With HSE06@PBE, we obtain for a free-standing 2D crystal of BiSbSTe₂ (two layers, turned 180°, Te over Te) a calculated band gap of 1.00 eV.

With r2SCAN+rVV10, we obtain for TaWSe2S2 [P-6m2] (2 + 2 superlattice) an energy of formation of -0.94 eV/atom.

Calculations on ordered GaP₀.₅As₀.₂₅Sb₀.₂₅ [Cm, #8] with GFN1-xTB (tight binding) yield a shear modulus (Hill average) of 31.28 GPa and a Young's modulus (Hill average) of 80.36 GPa.

Calculations on CdZn3SeSTe2 [P3m1] (1 + 1 superlattice) with r²SCAN (remark: doubtful: the gap is so narrow that the bands may be inverted) yield a mean electron mass of 0.12 m_e.

With MACE-MPA-0 (machine-learned potential), we obtain for In3GaAl2As6 [P-4m2] a volume of 26.5 Å³/atom.

With GGA-PBEsol, we obtain for FeCo₂CSn [P4/mmm, #123] a net moment of 0.24 μB/atom.

Calculations on HfZrCN [P3m1, #156] (1 + 1 superlattice) with LDA yield a density of states within about 0.4 eV of the Fermi level of 0.317 states/eV per atom.

With SevenNet-l3i5 (machine-learned potential), we obtain for ordered Hg₀.₅Zn₀.₅Te₀.₂₅S₀.₂₅Se₀.₅ [R3m, #160] (2 + 2 superlattice) an energy of formation of -0.37 eV/atom.

Calculations on a sheet of PbSe (two layers, parallel, Pb over a hollow) with rev-vdW-DF2 (remark: doubtful) yield an electron affinity of 6.00 eV.

Calculations on a sheet of In2TeSe (two layers, parallel, Se over Te) with optB88-vdW yield a calculated smallest direct gap of 0.657 eV.

Calculations on a free-standing 2D crystal of MoSTe (two layers, turned 180°, Te over Mo) with LDA (VWN) (remark: doubtful: the gap is so narrow that the bands may be crossed or inverted) yield a calculated smallest direct gap of 0.474 eV.

With PET-OMAD-S (machine-learned potential), we obtain for Ti2MoWCN [Imm2] (1 + 1 superlattice) an elastic Debye temperature of 458.2 K.

With GGA-PBE, we obtain for Ru₄Ir₂CoNi [Pmmn, #59] (2 + 2 superlattice) a density of 14.20 g/cm³, a mean distance to the nearest neighbour of 2.623 Å, a lattice constant a of 3.719 Å, a lattice constant b of 7.664 Å, a lattice constant c of 7.437 Å and a mean distance from Co to its 12 nearest neighbours of 2.648 Å.

With r²SCAN, we obtain for Bi₂AlRuO₆ [R3, #146] (1 + 1 superlattice) (remark: doubtful) a density of states within about 0.4 eV of the Fermi level of 0.315 states/eV per atom and a spin polarisation near the Fermi level of -91.69 %.

With HSE, we obtain for a free-standing 2D crystal of ScSbTe₃ (two layers, turned 180°, Te over Te) (remark: doubtful: the step to a band edge, which was taken from another method's bands, may not hold here) an electron affinity of 3.36 eV.

Calculations on ordered NaGa₀.₅Al₀.₅O₂ [P-3m1, #164] with GGA-PBE yield a calculated band gap of 1.29 eV.

Calculations on ordered Hf₀.₅Ti₀.₅Si₀.₅Ge₀.₅ [Pmma, #51] (2 + 2 superlattice) with GGA-PBEsol yield a volume of 16.3 Å³/atom.

With GGA-PBEsol, we obtain for TiCoSi [Pnma, #62] a volume of 12.6 Å³/atom.

Calculations on WTeO₆ [R-3, #148] (1 + 1 superlattice) with GGA-PBEsol yield an energy of formation of -1.52 eV/atom.

Calculations on Y₂CF [R-3m, #166] with PET-MAD-S 1.6 (machine-learned potential) yield a shear modulus (Hill average) of 62.73 GPa, a Young's modulus (Hill average) of 144.8 GPa, an elastic constant C11 of 180.2 GPa, an elastic constant C12 of 29.31 GPa, an elastic constant C13 of 22.23 GPa and an elastic constant C33 of 129.4 GPa.

With GGA-PBE, we obtain for Nb6GaSb [Pm-3] (1 + 1 superlattice) a density of 8.640 g/cm³, a mean distance to the nearest neighbour of 2.694 Å, a lattice constant a of 5.241 Å, a mean distance from Ga to its 12 nearest neighbours of 2.929 Å and a mean distance from Sb to its 12 nearest neighbours of 2.931 Å.

Calculations on ordered Mg₀.₅Zn₀.₅SiO₃ [Cm, #8] (1 + 1 superlattice) with GGA-PBE yield a mean electron mass of 0.36 m_e.

Calculations on cubic antiperovskite Sr3GeO [Pm-3m] with HSEsol yield a calculated band gap of 0.20 eV.

Measurements on WSeS (P3m1) find an optical gap of 1.9 eV (film, 1 layer, 0 K, photoluminescence). With rev-vdW-DF2, we obtain for WSeS [P-6m2] (2 + 2 superlattice) a calculated band gap of 0.79 eV.